DFT results

We ran sX-LDA on tellurium (Te) (R-3) (2 GPa) and found that its theoretical electronic band gap is 0.59 eV. In experiments on Te (hexagonal) at ambient pressure, the band gap is 0.32 eV (300 K, direct).

When BaCdBiBr (P4/nmm) is calculated with TASK, the theoretical electronic band gap is 0.00 eV.

We ran HSE06 hybrid DFT on In3PAs2 (Pm) (Pm order with 50% unlike pairs) and found that its theoretical electronic band gap is 0.65 eV. When In3PAs2 (alloy, F-43m) is measured, the band gap is 0.7 eV (0 K, transmission edge and photoluminescence).

When YNi2Ge (P63/mmc) is calculated with r2SCAN meta-GGA, the theoretical electronic band gap is 0.00 eV.

We ran TM on Sc2Zr6SO (Fm-3m) and found that its theoretical electronic band gap is 0.00 eV.

When SrPdSb2O6 (R3) is calculated with r2SCAN meta-GGA, the theoretical electronic band gap is 0.81 eV.

When LaFBr2 (R3m) (at the lattice parameters of LaFI2) is calculated with rev-vdW-DF2 (remark: doubtful: two programs disagree under rev-vdW-DF2), the theoretical electronic band gap is 3.63 eV.

We ran HSE06 hybrid DFT on Y2ZrO2 (I4/mmm) and found that its theoretical electronic band gap is 0.00 eV.

When VMn2GaO6 (R3) (under biaxial strain of +1.6% in the (0001) plane) is calculated with DFT (PBEsol), the theoretical electronic band gap is 0.00 eV.

When RbKAg2Te2 (P-3m1) is calculated with r2SCAN+rVV10, the theoretical electronic band gap is 0.83 eV.

When C6H9N5Pd (P-1) (4 GPa) is calculated with DD-r2SCANH, the theoretical electronic band gap is 5.79 eV.

We ran DFT-LDA on ordered Ge0.875Si0.125 (P-4m2) (under biaxial strain of -1.6% in the (001) plane) (remark: doubtful: the gap is so narrow that the bands may be crossed or inverted) and found that its theoretical electronic band gap is 0.13 eV.